Compound, Space group, System, Functional, Volume [Å³/atom], measured
LiSr4B3N6, Im-3m, -, SCAN, 14.7, volume 14.80 Å³/atom (diffraction)
ordered Sr₀.₅Ca₀.₅Mg₂GaSn, No. 38, -, DFT-PBEsol, 24.7, -
Be1 Cd1 S1 Se1, No. 156, -, DFT-HSE06, 21.1, -
ordered Sc₀.₇₅Ga₀.₂₅N, No. 65, -, DFT-HSE06, 10.9, -
Al1 Bi1 La1 O6 Ru1, No. 146, at 3 GPa, DFT-PBEsol, 11.3, -
Bi1 I2 O2 Y1, No. 99, -, r2SCAN+rVV10, 24.1, -
Zn3STe2, Imm2, -, AM05, 24.9, -
Ge2 Pb2 Sn1, No. 8, -, HISS, 31.4, -
Ba2 Ga2 O6 Sr1, No. 12, -, SevenNet-0 (machine-learned potential), 18.0, -
2H-elemental silicon, -, -1% uniaxial strain along [0001], GFN1-xTB (tight binding), 21.9, "unstrained Si (Fd-3m): volume 20.02 Å³/atom (300 K, diffraction)"
B2 C2 Ca1, No. 58, -, PET-OMAD-S (machine-learned potential), 10.8, -
copper aluminum selenide, No. 84, +0.75% biaxial strain in the (001) plane, r2SCAN+rVV10, 25.3, unstrained CuAlSe2 (I-42d): volume 21.54 Å³/atom (diffraction)
Pd3 Pt2, No. 139, -, r2SCAN-L, 15.4, -
InSnSb, P63mc, +2.4% uniaxial strain along [0001], PET-OMAD-S (machine-learned potential), 29.1, -
Ga1 In1 Mg1 O4, No. 160, -3% biaxial strain in the (0001) plane, DFT-PBEsol, 11.3, -
SiSTe, R-3m, +0.75% biaxial strain in the (0001) plane, HSE06+D3(BJ), 21.2, -